DFT results

## 3C-SiC (F-43m), (110) surface, 9.3 Å film, hydrogen-capped
HSE06@PBE results
calculated band gap: 2.97 eV
lab value: bulk SiC (3C, F-43m): band gap = 2.39 eV (298 K)

## Pb3Sn2SSe4 (R3m), (11-20) surface, 8.5 Å film
PBEsol results
CBM depth below vacuum: 3.67 eV

## CuPt-ordered Ga2PAs, (11-20) surface plane, d_slab = 11.8 Å
PBEsol+D3(BJ) results
calculated band gap: 1.00 eV
lab value: bulk Ga2PAs (alloy, F-43m): band gap = 2.0 eV (300 K)

## 2H-zinc monoselenide, (10-10) surface plane, d_slab = 14.0 Å
PBE results
ionisation energy: 5.68 eV
lab value: ZnSe (phase not stated): ionisation energy = 6.82 eV (photothreshold)

## trigonal CdZnTe2 (cadmium zinc telluride) (P3m1, No. 156), at a (0001) biaxial strain of +1.5%
PBEsol results
unit-cell edge length a: 4.476 Å
cell parameter along the c axis: 7.271 Å

## tetragonal SrCu2Sb2 (strontium copper antimonide) (P4/nmm, No. 129), (100) surface plane, d_slab = 6.8 Å
optB88-vdW results
E_vac − EF: 4.24 eV

## trigonal ZnNiTe2 (zinc nickel telluride) (P-3m1, No. 164), (10-10) surface plane, d_slab = 11.0 Å
PBEsol results
DOS within ~0.2 eV of EF: 0.642 states/eV per atom

## tetragonal WMoO6 (tungsten molybdenum oxide) (P4mm, No. 99), neutral oxygen vacancy (next to 1 Mo), 32-atom supercell, referenced to the pure elements
PBEsol results
ΔEf: 2.91 eV

## Co (Fm-3m), (110) surface, 3.7 Å film
PBE results
magnetic moment per atom: 1.80 μB/atom

## rock-salt zirconium(III) nitride, neutral zirconium vacancy, simulation box of 32 atoms
PBE results
mean radial displacement of the defect's first coordination shell (positive outward): 0.066 Å
largest displacement of a host atom: 0.066 Å

## Zr2Rh (I4/mcm), Pd substituting for Rh, 1 in 8
PET-OMat-S (machine-learned potential) results
ΔE_sub: 0.28 eV

## willemite-II Si3N4 (I-43d), neutral N vacancy, 28-atom cell, N-rich
PBEsol results
remark: doubtful
ΔEf: 5.42 eV